{"formula": "BaAl2O4", "sg": "P6322", "case": "+1.5% uniaxial strain along [0001]", "xc": "MACE-MPA-0 (machine-learned potential)", "energy difference ΔE with respect to the unstrained lattice [meV per atom]": 1.877, "uniaxial stress (tension positive) [GPa]": 2.574}
{"formula": "In3AlN3P", "sg": "No. 156", "xc": "HSE06", "remark": "without LO-TO splitting", "ω_max(Γ) [cm-1]": 717}
{"formula": "Ca2Rh3Co2B4", "sg": "No. 69", "xc": "r2SCAN", "average volume per atom [A^3/atom]": 12.6}
{"formula": "SrSnWO6", "sg": "P312", "xc": "r2SCAN", "cell parameter a [Å]": 5.340, "lattice parameter c [Å]": 5.284, "ρ [g cm⁻³]": 6.187, "average distance from each atom to its closest neighbor [Å]": 2.013}
{"formula": "La3AlS", "sg": "No. 221", "xc": "PET-OMat-S (machine-learned potential)", "polycrystalline longitudinal sound velocity [km s⁻¹]": 4.181, "transverse sound velocity vt of the polycrystalline aggregate [km s⁻¹]": 2.301, "θD from elastic constants [K]": 238.5}
{"formula": "HfPdGe", "sg": "No. 216", "xc": "PET-OMat-S (machine-learned potential)", "average volume per atom [A^3/atom]": 19.3}
{"formula": "PdPtTe10", "sg": "P-1", "xc": "BEEF-vdW", "average volume per atom [A^3/atom]": 30.5}
{"formula": "BaMgS2", "sg": "No. 59", "xc": "PET-MAD-S 1.6 (machine-learned potential)", "bulk modulus [GPa]": 52}
{"formula": "Pd2AuCu", "sg": "No. 123", "xc": "r2SCAN+D3(BJ)", "heat of formation [eV per atom]": -0.11}
{"formula": "LiAgGa2Se4", "sg": "I-4", "xc": "HISS", "average volume per atom [A^3/atom]": 23.9}
{"formula": "BaNi2Si2O7", "sg": "No. 139", "xc": "PBEsol", "remark": "not the ground state", "DOS near EF (about ±0.4 eV) [states/eV per atom]": 0.310, "spin polarisation near the Fermi level [%]": -2.16, "largest atomic spin magnetic moment [μB]": 1.543}
{"formula": "CsScSe2", "sg": "No. 15", "xc": "r2SCAN", "mean distance d_avg of the 4 nearest atoms from the Sc site [Å]": 2.565}
{"formula": "MnNb2O6", "sg": "No. 12", "xc": "PBEsol", "remark": "doubtful", "CBM effective mass [m_e]": 1.32}
{"formula": "TiO2(B)", "sg": "C2/m", "case": "-0.5% uniaxial strain along [010]", "xc": "GFN1-xTB (tight binding)", "average volume per atom [A^3/atom]": 10.6, "experiment": "unstrained TiO2 (P42/mnm): volume = 10.40 Å³/atom (diffraction)"}
{"formula": "Mg2SnGeN4", "sg": "Pc", "xc": "TASK", "hole effective mass (harmonic mean over directions) [m_e]": 0.654}
{"formula": "Sc2SeTe2", "sg": "R-3m", "xc": "optPBE-vdW", "lowest Γ-point phonon frequency excluding acoustic modes (imaginary reported as negative) [cm-1]": 50.51}